First-principles data

| compound | space group | case | theory | volume [Å³ per atom] | measured |
|---|---|---|---|---|---|
| zinc-blende InSb | F$\bar{4}$3m, cubic | +2% (001) biaxial strain | PET-OMAD-S+D3(BJ) (machine-learned potential) | 33.9 | unstrained InSb (F-43m): volume = 33.85 Å³/atom (diffraction) |
| ordered Sc$_{0.5}$In$_{0.5}$N | P4/nmm, tetragonal | - | r²SCAN | 12.1 | - |
| Co$_{2}$B (cobalt boride) | I4/mcm, tetragonal | - | r2SCAN+rVV10 | 8.5 | volume = 8.85 Å³/atom (diffraction) |
| C$_{2}$Cl$_{4}$S$_{2}$ | P2$_{1}$/c, monoclinic | external pressure of 3 GPa | r2SCAN+D3(BJ) | 18.6 | - |
| Li-Mg-Sc-Pt compound LiMgSc$_{2}$Pt$_{2}$ | P$\bar{1}$, triclinic | - | rev-vdW-DF2 | 17.8 | - |
| Hf-Pd-Ag compound Hf$_{2}$PdAg | Fm$\bar{3}$m, cubic | - | GGA-PBEsol | 18.4 | - |
| ordered LiCl$_{0.5}$Br$_{0.5}$ | P$\bar{4}$m2, tetragonal | - | r2SCAN+D3(BJ) | 22.0 | - |
| LiZn2GaO4 | I-42m | - | HISS | 11.2 | - |
| Pb$_{2}$AsI | R3m, rhombohedral | - | GGA-PBEsol | 32.2 | - |
| Ga$_{7}$P$_{5}$As$_{2}$ | R3m, rhombohedral | - | GAM | 21.9 | - |
| Cu$_{2}$HgSiSe$_{2}$Te$_{2}$ | Fmm2, orthorhombic | - | LDA | 23.9 | - |
| Cs-K-Au-Bi compound CsKAuBi | Ama2, orthorhombic | - | AM05 | 40.4 | - |
| YInGa2N4 | I-4 | - | mBEEF | 13.9 | - |
| ZnSiN2 | I-42d | -1% biaxial strain in the (001) plane | GGA-PBEsol | 10.1 | - |
| Zn2ZrTi | P4mm | - | HSE | 17.4 | - |
| Nb-V-Rh compound Nb$_{2}$VRh | P4/mmm, tetragonal | - | revTPSS | 15.6 | - |
| CdTe (cadmium telluride) | Cmc2$_{1}$, orthorhombic | - | GGA-PBEsol | 34.2 | CdTe (F-43m): volume = 34.01 Å³/atom (diffraction) |
| CaPb$_{2}$SnTe$_{4}$ (calcium lead tin telluride) | P4/mmm, tetragonal | -1.2% (001) biaxial strain | MACE-MPA-0 (machine-learned potential) | 33.5 | - |
| As$_{2}$Se$_{3}$ | R$\bar{3}$m, rhombohedral | +3.6% (0001) biaxial strain | r2SCAN+D3(BJ) | 23.7 | unstrained As2Se3 (P21/c): volume = 25.93 Å³/atom (diffraction) |
| Hf-Nb compound HfNb$_{2}$ | Cmcm, orthorhombic | - | r²SCAN | 19.4 | - |
| CsAgF$_{5}$ (cesium silver fluoride) | C2/m, monoclinic | - | HSE | 19.0 | - |
| MgCdSnSeS$_{2}$ | Cm, monoclinic | - | PET-OMat-S (machine-learned potential) | 22.3 | - |
| Ag-Al compound Ag$_{4}$Al$_{3}$ | Immm, orthorhombic | - | r²SCAN | 16.3 | - |
| Ca2SSe | R-3m | -0.75% uniaxial strain along [0001] | GGA-PBEsol | 23.7 | - |
| ordered HfPtSTe$_{2.5}$Se$_{0.5}$ | Cm, monoclinic | - | GGA-PBEsol | 24.1 | - |
| Pb$_{2}$Ge$_{3}$ (lead germanide) | C2/m, monoclinic | - | r²SCAN | 29.8 | - |
| Al$_{3}$PBi$_{2}$ | P3m1, trigonal | - | vdW-DF3-opt1 | 27.8 | - |
| Ba-Ga compound BaGa | C2/m, monoclinic | - | WC | 36.4 | - |
| ZrTa$_{3}$Si$_{4}$Te$_{4}$ | I4mm, tetragonal | +1.2% (001) biaxial strain | rVV10 | 22.4 | - |
| BaPbSO6 | P312 | - | r2SCAN+rVV10 | 14.5 | - |
| YScIn$_{2}$N$_{4}$ (yttrium scandium indium nitride) | P4mm, tetragonal | -1% (001) biaxial strain | GGA-PBEsol | 12.6 | - |
| LaVO4 | Pban | - | PET-OMAD-S (machine-learned potential) | 13.5 | LaVO4 (P21/c): volume = 13.90 Å³/atom (293 K, diffraction) |